Calculated properties

| Formula | Symmetry | System | Method | Remark | Result | experimental value |
|---|---|---|---|---|---|---|
| MoSn3S8 | R-3m | - | GGA-PBE | - | DOS near E_F (about ±0.4 eV) 0.358 states/eV per atom; spin polarization near the Fermi level 42.81 %; maximum site-projected spin moment 1.266 μB | - |
| Fe3Pd4Ni2Si3 | P-3m1 | - | GGA-PBE | - | formation energy from the elements -0.3 eV atom⁻¹ | - |
| ordered InP0.5Sb0.5 | P-4m2 | - | MACE-MPA-0 (machine-learned potential) | - | V/N 31 Å^3/atom | - |
| InGa2P3 | R3 | - | GGA-PBE | - | electron effective mass m* 0.09 m0 | - |
| HfZrWN3 | P3m1 | - | MACE-MPA-0 (machine-learned potential) | - | formation energy from the elements -1.2 eV atom⁻¹ | - |
| CdZnMo2O8 | P2 | (100) biaxial strain, ε = +1.6% | GGA-PBEsol | - | longest Zn bond length in the first coordination shell 2.389 Å; ε_zz (z normal to the (100) plane) -1.584 % | - |
| cubic BaTiO3 | Pm-3m | +0.8% biaxial strain in the (001) plane | GGA-PBEsol | - | strain energy per atom 1.532 meV per atom; ⟨σ_∥⟩ (tension positive) 2.707 GPa | - |
| Cu4SnAs4 | P-43m | - | r2SCAN+D3(BJ) | - | calculated E_gap 0.0 eV | - |
| Sn4As3 | R-3m | - | PET-OMat-S (machine-learned potential) | - | formation energy from the elements -0.1 eV atom⁻¹ | - |
| tetragonal bismuth ferrite | - | pressurized to 2 GPa | rev-vdW-DF2 | - | V/N 13 Å^3/atom | BiFeO3 (R3c) at ambient pressure: volume = 12.36 Å³/atom (296 K, diffraction) |
| Mn3InC | Pm-3m | NM calculation | AM05 | - | DOS near E_F (about ±0.4 eV) 1.656 states/eV per atom; ΔE vs. FM start 162.8 meV per Mn atom | - |
| Hf4ZrCN4 | R3m | (0001) biaxial strain, ε = +1% | GGA-PBE | - | ε_zz (z normal to the (0001) plane) -0.753 % | - |
| GaAlN2 | P3m1 | +2% biaxial strain in the (11-20) plane, other dimensions held | HSE06@PBE | - | calculated E_gap 3.8 eV | - |
| In2GaSb2As | P3m1 | - | GGA-PBEsol | - | formation energy from the elements -0.1 eV atom⁻¹ | - |
| bct tin | I4/mmm | - | r²SCAN | - | V/N 27 Å^3/atom | volume = 29.51 Å³/atom (diffraction) |
| Sc7AlN8 | Cm | on the lattice of In7AlN8 | GGA-PBEsol | doubtful | directionally averaged hole effective mass (harmonic mean) 2.983 m0 | - |